With a learned potential, on a structure that the potential relaxed and DFT didn't, we obtain for K₂Au [Fm3̄m] a volume by a learned potential, on a structure that it relaxed and DFT didn't of 41.10 Å³ per atom, a formation energy by a learned potential, on a structure that it relaxed and DFT didn't of -0.046 eV per atom and an energy above rivals by a learned potential, on a structure that it relaxed and DFT didn't of 60 meV per atom.
Calculations on a (011̄5) slab of NaAg₃In₄S₈ [R3̄m] with r²SCAN (remark: perhaps lowered by a distortion) yield a surface energy of 0.48 J/m2.
With r²SCAN, we obtain for CsAcSiO4 [P212121] (temperature: 300) a lattice thermal conductivity along c at 300 K by the Boltzmann equation in r2SCAN of 1.15 W/(m K).
Calculations on NOF₃ [Pnma] with HSE06+D3 yield a net magnetic moment of 0.00 μB/atom.
Calculations on PtSiS [R3] with r2SCAN+rVV10 yield a density of 8.72 g/cm³, an energy above competing phases of 11 meV/atom and a cohesive energy of 5.50 eV/atom.
Calculations on ThCr2Si2-type SrPd₂Sb₂ [I4/mmm] with r2SCAN+rVV10 yield a formation energy of -0.81 eV/atom.
With r2SCAN+rVV10, we obtain for the (110) surface of TmS2 [P4/nmm] a surface energy of 0.75 J/m2.
Calculations on Sr₃WO₆ [P2₁/c] (temperature: 300) with Boltzmann equation in the hybrid HSE06 yield a mean lattice thermal conductivity at 300 K by the Boltzmann equation in HSE06 of 1.68 W/(m K), a lattice thermal conductivity in its worst direction at 300 K by the Boltzmann equation in HSE06 of 1.57 W/(m K), a ratio of the best direction's lattice thermal conductivity to the worst's at 300 K by the Boltzmann equation in HSE06 of 1.14, a mean width of the phonons, as a share of their frequency, at 300 K by the Boltzmann equation in HSE06 of 4.80 % and a share of the lattice thermal conductivity that is tunnelling between modes at 300 K by the Boltzmann equation in HSE06 of 27.40 %.
Calculations on Cu₂HgTiS₄ [P4̄2m] (temperature: 300) with Boltzmann equation in r2SCAN yield a mean lattice thermal conductivity at 300 K by the Boltzmann equation in r2SCAN of 1.11 W/(m K), a lattice thermal conductivity in r2SCAN at 300 K in the worst direction of 0.98 W/(m K), a ratio of the lattice thermal conductivity in r2SCAN at 300 K in the best direction to that in the worst of 1.2, a mean width of the phonons, as a share of their frequency, in r2SCAN at 300 K of 5.0 % and a share of the lattice thermal conductivity that is tunnelling between modes at 300 K by the Boltzmann equation in r2SCAN of 8.05 %.
With r2SCAN+rVV10, we obtain for a (101̄3) slab of wurtzite AlSb [P6₃mc] a surface energy of 0.81 J/m2.
Calculations on ScTiPd₃ [I4mm] with r²SCAN yield a bulk modulus of 150 GPa.
Calculations on WO₂ [R3m] with r2SCAN+rVV10 yield a volume of 11.3 Å³/atom. Experimentally, WO2 (P21/c) has a volume of 11.09 Å³/atom (diffraction).